First-principles data

formula & symmetry & system & experiment & method & remark & result \\
\hline
CsCl-type CoSi & - & - & - & r²SCAN+SOC & doubtful: the average over energy may be far from the value at the Fermi level itself, and can even change the other way & density of states N(E) averaged over approximately E$_{F}$ ± 0.2 eV 0.516 states/eV per atom \\
BaAgAl$_{2}$Si & #44 & - & - & PET-MAD-S 1.6 (machine-learned potential) & - & Hill shear modulus 40.38 GPa; E$_{Hill}$ 98.44 GPa; ν$_{H}$ 0.219; speed of sound (longitudinal, polycrystalline) 4.794 km/s; v$_{t}$ (polycrystal) 2.876 km/s; Debye temperature from elastic wave velocities 336.7 K \\
Hg2Zn2Se3Te & C2 & - & - & GGA-PBEsol & - & Hill shear modulus 19.67 GPa; E$_{Hill}$ 52.62 GPa; ν$_{H}$ 0.338; speed of sound (longitudinal, polycrystalline) 3.391 km/s; v$_{t}$ (polycrystal) 1.679 km/s; Debye temperature from elastic wave velocities 187.8 K \\
Ti$_{2}$CoAl$_{3}$ & #166 & in the Ti$_{2}$AgAl$_{3}$ lattice & - & r²SCAN & - & mean nearest-neighbour distance 2.685 Å; average Co-site bond length (6 nearest neighbors) 2.551 Å \\
Ca$_{2}$Sn$_{3}$Al & #8 & - & - & MACE-MPA-0 (machine-learned potential) & - & bulk elastic modulus 42 GPa \\
rock-salt BN & - & - & BN (F-43m): volume 5.91 Å³/atom (diffraction) & HSE & - & volume per atom 5 Å^3/atom \\
Hf3S2Se3Te & Cm & - & - & HSE06+D3(BJ) & - & calculated min. direct gap 0.746 eV \\
ZrPtSSe$_{3}$ & #156 & +0.75% equibiaxial strain in (0001) & - & r²SCAN+D3(BJ) & - & energy relative to the unstrained structure 1.344 meV/atom; average in-plane normal stress (+ tensile, − compressive) 1.242 GPa \\
Sr$_{2}$TlInBr$_{5}$Cl & #1 & - & - & vdW-DF-cx & - & average electron effective mass 1.28 m0 \\
beta-Y2Si2O7 & C2/m & -1% biaxial strain in the (001) plane & unstrained Y2Si2O7 (phase not stated): refractive index 1.744 (at 589 nm, greatest principal value) & GGA-PBEsol & - & lowest zone-centre optic mode frequency (negative when imaginary) 112.6 cm^-1; average high-frequency dielectric constant 3.285; n$_{∞}$ (orientational average) 1.812 \\
BaHBrCl & #6 & at p = 4 GPa & - & r²SCAN & without LO-TO splitting & top zone-centre optical mode 4391 cm^-1 \\
Al$_{2}$Cl$_{2}$I$_{3}$Br & #1 & - & - & MACE-MPA-0+D3(BJ) (machine-learned potential) & - & Hill shear modulus 8.77 GPa; E$_{Hill}$ 22.03 GPa; Γ-point frequency of the computational cell's topmost phonon branch 358.6 cm^-1; alloy formation enthalpy from the P1 parent compounds AlClBr$_{2}$ and AlClI$_{2}$ 11.71 meV/atom; ν$_{H}$ 0.256 \\